tetragonal Tm2MgPt2 (space group P4/mbm)
functional: DFT-PBE
enthalpy of formation: -1.08 eV/atom

monoclinic Sr2CoO3Cl (space group P21/m)
functional: r2SCAN+U+rVV10
enthalpy of formation: -2.44 eV/atom

cubic chromium sulfide chloride (CrSCl) (space group F-43m)
functional: r2SCAN+rVV10
mean atomic volume: 20.1 Å^3/atom

Fe2TcSi (space group I4/mmm)
functional: DFT-PBE
largest atomic magnetic moment: 1.32 Bohr magnetons
volume magnetization μ0M: 0.69 T
spin polarization ratio at the Fermi energy (absolute value): 52 %

tetragonal Th2Pt2In (space group P4/mbm)
functional: DFT-r2SCAN
K0: 123 GPa

hexagonal CsLiPt (space group P63/mmc)
functional: r2SCAN+rVV10
mean atomic volume: 27.8 Å^3/atom

orthorhombic Ag3Ni2F7 (space group Immm)
functional: r2SCAN+U
largest atomic magnetic moment: 1.73 Bohr magnetons
volume magnetization μ0M: 0.00 T
ferromagnetic stabilization energy relative to the lowest competing magnetic order: -14 meV per magnetic atom

ScTaAlC (space group P63mc)
functional: DFT-PBE
mean atomic volume: 15.7 Å^3/atom

rhombohedral KNaAg3F5 (space group R3m)
functional: r2SCAN+U
theoretical density: 5.40 g/cm^3

tetragonal CeThN2 (space group I41/amd), NSP calculation
functional: DFT-r2SCAN
K0: 170 GPa

tetragonal CeFe8Co4 (space group I4/mmm)
functional: DFT-r2SCAN
mean atomic volume: 13.0 Å^3/atom

orthorhombic calcium ferrate(IV)
functional: r2SCAN+U
N(EF): 0.061 per eV per atom

monoclinic AsS2F6 (space group C2/m)
functional: a learned potential, on a structure that the potential relaxed and DFT didn't
volume of the MLFF-optimized structure without DFT optimization: 15.61 Å^3/atom
E_f (MLIP energy and geometry, not DFT-relaxed): -1.747 eV/atom
machine-learned force field energy above the hull of competing phases (MLFF-optimised geometry, not optimised by DFT): 15 meV atom⁻¹

Ce2Rh3Si5 (space group Ibam)
functional: DFT-r2SCAN
enthalpy of formation: -1.01 eV/atom

defect chalcopyrite HgGa2Se4 (space group I-4)
functional: HSEsol
enthalpy of formation: -0.62 eV/atom

orthorhombic TiV2B2C (space group Cmmm)
functional: DFT-PBE
net magnetization: 0.00 Bohr magnetons per atom

Ge2MoCl7 (space group P3)
functional: r2SCAN+D4
calculated minimum direct energy gap: 1.95 eV

orthorhombic SrBiO2Br (space group Cmmm)
functional: r2SCAN+rVV10
net magnetization: 0.00 Bohr magnetons per atom

As2O3 (space group Fd-3m)
functional: DFT-PBE
calculated bandgap: 4.06 eV
measured: As2O3 (phase not stated): band gap 4.0 eV (approximate value)

cubic La3Tl (space group Pm-3m)
functional: DFT-r2SCAN
remark: the magnetic order is undecided
net magnetization: 0.27 Bohr magnetons per atom

rhombohedral Ba2NiSbO6 (space group R-3m)
functional: r2SCAN+U
mean atomic volume: 14.1 Å^3/atom

cubic HfZrCo4 (space group F-43m), compare: unasked
functional: RPBE
electronic band gap from the Hammer–Hansen–Nørskov (RPBE) functional: 0.00 eV

kagome CoSn
functional: DFT-r2SCAN
theoretical density: 8.88 g/cm^3

Tl2GeS3 (space group P-1)
functional: an optimally tuned hybrid (PBE-based, with a spin-orbit correction)
calculated Eg^dir − Eg (optimally tuned hybrid): 0.18 eV

orthorhombic VReBr6 (space group Pnnm)
functional: r2SCAN+U+rVV10
enthalpy of formation: -0.73 eV/atom

BaFeO3 (space group R3m)
functional: PBE+U
mean atomic volume: 13.5 Å^3/atom
measured: volume 13.08 Å³/atom (293 K, diffraction)

tetragonal NaBiV2O6 (space group P4mm)
functional: r2SCAN+rVV10
net magnetization: 0.00 Bohr magnetons per atom

cubic vanadium pentoxide (V2O5) (space group I213)
functional: DFT-r2SCAN
enthalpy of formation: -2.40 eV/atom
measured: V2O5 (Pmmn): formation enthalpy -2.31 eV/atom (298 K)

trigonal Na2Al2Sb2O7 (space group P321)
functional: DFT-PBE
mean atomic volume: 15.8 Å^3/atom

cubic BiIrS (space group P213)
functional: vdW-DF3-opt2
enthalpy of formation: -0.28 eV/atom

MgS2O7 (space group P21)
functional: DFT-PBE
theoretical density: 2.34 g/cm^3
energy relative to competing phases: -68 meV atom⁻¹
crystal binding energy relative to isolated atoms: 4.58 eV/atom

orthorhombic Ca5Te3O14 (space group Cmce)
functional: DFT-r2SCAN
net magnetization: 0.00 Bohr magnetons per atom